Calculated properties

Formula & Space group & Method & Remark & Result & lab value \\
\hline
KFe$_{12}$Sn$_{6}$ & P$\bar{3}$1m, trigonal & r²SCAN & - & highest magnetic moment on any atom 2.73 Bohr magnetons; μ$_{0M}$ 1.05 T; abs((N_↑ − N_↓)/(N_↑ + N_↓)) at E$_{F}$ 41 %; energy by which FM order is favored over the best competing order 15 meV per magnetic atom & - \\
Cs$_{2}$CaH$_{2}$Cl$_{2}$ & I4/mmm, tetragonal & HSE & - & calculated E$_{gap}$ 5.21 eV & - \\
Mg12Be12Al3Si22P47 & P1 & LAK & - & calculated density 2.30 g/cm³; decomposition energy ΔE$_{d}$ (compound minus competing phases) 88 meV/atom & - \\
Mg3IrO6 & R-3 & HSE & - & calculated E$_{gap}$ 1.94 eV & - \\
Sc2NiSb2 & P-4m2 & r²SCAN & - & bulk modulus B$_{0}$ 88 GPa & - \\
Li$_{3}$Ga$_{3}$N$_{4}$(01$\bar{1}$2) & R3m, rhombohedral & r²SCAN & may be polar & surface formation energy 1.23 J/m^2 & - \\
CaLaSi$_{2}$ & Pmmn, orthorhombic & r²SCAN & - & formation energy from the elements -0.71 eV/atom & - \\
Zr$_{7}$Nb$_{2}$P$_{10}$ & C2/m, monoclinic & a learned potential, on a structure that the potential relaxed and DFT didn't & - & equilibrium volume V$_{0}$ from ML force field relaxation only (no DFT relaxation) 18.19 Å3/atom; formation energy from a machine-learning potential on its own relaxed structure without DFT relaxation -1.231 eV/atom; MLIP energy above competing phases (MLIP-relaxed structure, no DFT relaxation) 140 meV/atom & - \\
Bi$_{2}$S$_{3}$ & P2$_{1}$/c, monoclinic & r2SCAN+rVV10 & - & average volume per atom 25.6 Å3/atom & Bi2S3 (Pnma): volume 25.36 Å³/atom (diffraction) \\
HgSi6O12 & Cmc21 & DD-r2SCANH with spin-orbit coupling & - & energy by which the lowest direct gap exceeds the band gap with the DD-r2SCANH functional 0.17 eV & - \\
Ta3Si & Pnma & r²SCAN & - & bulk modulus B$_{0}$ 213 GPa & - \\
Cu2CdSnTe2Se2 & Fmm2 & r2SCAN+rVV10 & - & calculated density 5.95 g/cm³; decomposition energy ΔE$_{d}$ (compound minus competing phases) 32 meV/atom; cohesion energy 3.26 eV/atom & - \\
AlHf$_{2}$TaN$_{4}$ & P6$_{3}$mc, hexagonal & r²SCAN & - & average volume per atom 11.2 Å3/atom & - \\
Y$_{8}$Rh$_{5}$O$_{8}$(OH)$_{4}$Se$_{4}$S$_{4}$(001) & P2/m, monoclinic & r2SCAN+D4 & - & work function φ 0.83 eV & - \\
NaNiBi & Pnma & r²SCAN & - & calculated density 7.62 g/cm³; decomposition energy ΔE$_{d}$ (compound minus competing phases) 158 meV/atom; cohesion energy 2.77 eV/atom; total density of states (TDOS) at E$_{F}$ 0.47 per eV per atom & - \\
InBF4 & Pnma & a fit to the RPA's screening (on r2SCAN's bands) & - & inverse screening length 1.28 Å⁻¹ & - \\